Simulation summary

compound	symmetry	system	functional	computed energy gap [eV]	experimental value
La2AgCu	P4/mmm, No. 123	-	HSE06	0.00	-
Mg4NiO5(100) surface	C2/m, No. 12	12.8 Å thick layer	HSE06	0.45	-
ScNbO4(110) surface	C2/c, No. 15	9.0 Å thick layer	LDA	3.03	bulk ScNbO4 (monoclinic wolframite-type, P2/c): band gap = 4.8 eV (powder, UV-vis diffuse reflectance)
ZnTe(11-20) surface	P6_422, No. 181	5.0 Å thick layer	HSE06	1.89	bulk ZnTe (F-43m): band gap = 2.3 eV (bulk)
Ta5W4Pt(101) surface	P4/mmm, No. 123	12.7 Å thick layer	HSE12	0.00	-
CrCoP	Pnma	(010) surface, 3.5 Å film	HSE12	0.00	-
ScCuSSe(100) surface	C2/m, No. 12	12.4 Å thick layer	r2SCAN+D3(BJ)	0.86	-
Ta2CS2	C2/m, No. 12	-	LDA	0.00	-
PuB12(001) surface	Fm-3m, No. 225	11.1 Å thick layer	PBEsol+SOC	0.00	-
Hf2RhAu3	P4mm, No. 99	-	PBEsol	0.00	-
Hf4CuZn3(110) surface	P4/mmm, No. 123	11.4 Å thick layer	r2SCAN+D3(BJ)	0.00	-
Sc2AsSb	R-3m	(11-20) surface, 3.9 Å film	HSE06	1.26	-
LaY3LuP5	Cm, No. 8	-	LDA	0.00	-
PtAgBi2(10-10) surface	P-3m1, No. 164	11.5 Å thick layer	BLYP	0.00	-
Y7Ni2TeSe	Imm2, No. 44	-	r2SCAN+rVV10	0.00	-
PdAuCu3	C2/c, No. 15	-	PBEsol	0.00	-
IrNi3GeSi3	R3	-	LDA	0.00	-
Sr2ScTiO6	Fm-3m, No. 225	-	HSE06	0.00	-
SrRhGa3(100) surface	I4mm, No. 107	6.5 Å thick layer	PBEsol	0.00	-
TiRh2Sn	I4/mmm, No. 139	-	r2SCAN	0.00	-
Zn2InAl2(100) surface	I4/mmm, No. 139	4.0 Å thick layer	LDA	0.00	-
MoNi2(001) surface	Cmcm, No. 63	10.4 Å thick layer	PBEsol	0.00	-
Ti3WAl2C2	P3m1, No. 156	-	HSE03	0.00	-
CeS2(100) surface	P4/nmm, No. 129	8.0 Å thick layer	HSE06	1.05	-